Computed values

[r2SCAN] UZr2C3 in P-3m1: D_calc = 9.06 g/cm³, E_compound − E_competing phases = 11 meV atom⁻¹, atomisation energy per atom = 7.38 eV atom⁻¹, Fermi-level density of states = 0.30 per eV per atom
[r2SCAN] A-lanthanum oxide, (01-11) surface plane (remark: about 0.5 eV more on a face of like energy): electron affinity (semilocal DFT) = 1.04 eV, ionization potential (semilocal DFT) = 5.25 eV [lab value: La2O3 (P-3m1): electron affinity = 1.9 eV]
[r2SCAN+U] Ba2CaCrO6 in Fm-3m: net magnetization = 0.00 μ_B/atom
[r2SCAN] CaCu2SnSe4 in I-4: shear modulus μ = 13 GPa, Young's modulus (Y) = 35 GPa
[r2SCAN] Ca3InAs3 in Pnma, (100) surface (remark: on (100), nearest to As and Ca): r2SCAN dissociative adsorption energy of H2 (adjacent fragments) = 0.62 eV
[HSE06] Ca3Lu2O6 in P-3m1: calculated E_gap = 5.38 eV
[r2SCANh] Ca2TiSn(SO4)6 in R3: E_f = -1.94 eV atom⁻¹
[r2SCAN+rVV10] KTa3W2Ru4As2 in P4/mmm: net magnetization = 0.00 μ_B/atom
[HSE06] HfTa2O7 in Pnma: calculated smallest direct gap = 4.76 eV
[r2SCAN+rVV10] ordered Hg0.5Cd0.5Te in R3m, (01-15) surface plane (remark: may be polar): surface energy per unit area = 0.39 J/m²
[r2SCAN] magnesium sulfate in Cmcm: high-frequency dielectric constant ε_∞ (r2SCAN) = 2.51
[HSE06] germanium monosulfide in P-3c1: calculated smallest direct gap = 0.89 eV [lab value: GeS (Pnma): smallest direct gap = 1.7 eV (single crystal, 20 K, photoreflectance)]